CCa4I4 (I4/mmm) by PET-MAD-S 1.6+D3(BJ) (machine-learned potential) → elastic constant C44 29.61 GPa, Poisson's ratio (Hill average) 0.257, longitudinal speed of sound in a polycrystal 4.006 km/s, transverse speed of sound in a polycrystal 2.291 km/s, elastic Debye temperature 247.2 K
wurtzite indium mononitride (P6_3mc) by GGA-PBEsol → elastic constant C44 47.17 GPa, Poisson's ratio (Hill average) 0.326, Vickers hardness (empirical estimate) 8.051 GPa, longitudinal speed of sound in a polycrystal 5.465 km/s, transverse speed of sound in a polycrystal 2.780 km/s, elastic Debye temperature 372.0 K [lab value: Knoop hardness = 1140 kgf/mm², or 11.18 GPa (wurtzite), Debye temperature = 660 K (298 K); InN (P63mc): C44 = 55 GPa (film, grazing-incidence inelastic x-ray scattering)]
AgMo (R-3m) by MACE-MPA-0 (machine-learned potential) → elastic constant C44 33.81 GPa, Poisson's ratio (Hill average) 0.420, longitudinal speed of sound in a polycrystal 4.219 km/s, transverse speed of sound in a polycrystal 1.564 km/s, elastic Debye temperature 207.8 K
Co2FePt2 (I4/mmm) by MACE-MPA-0 (machine-learned potential) → elastic constant C44 104.5 GPa, Poisson's ratio (Hill average) 0.359, longitudinal speed of sound in a polycrystal 4.579 km/s, transverse speed of sound in a polycrystal 2.145 km/s, elastic Debye temperature 304.0 K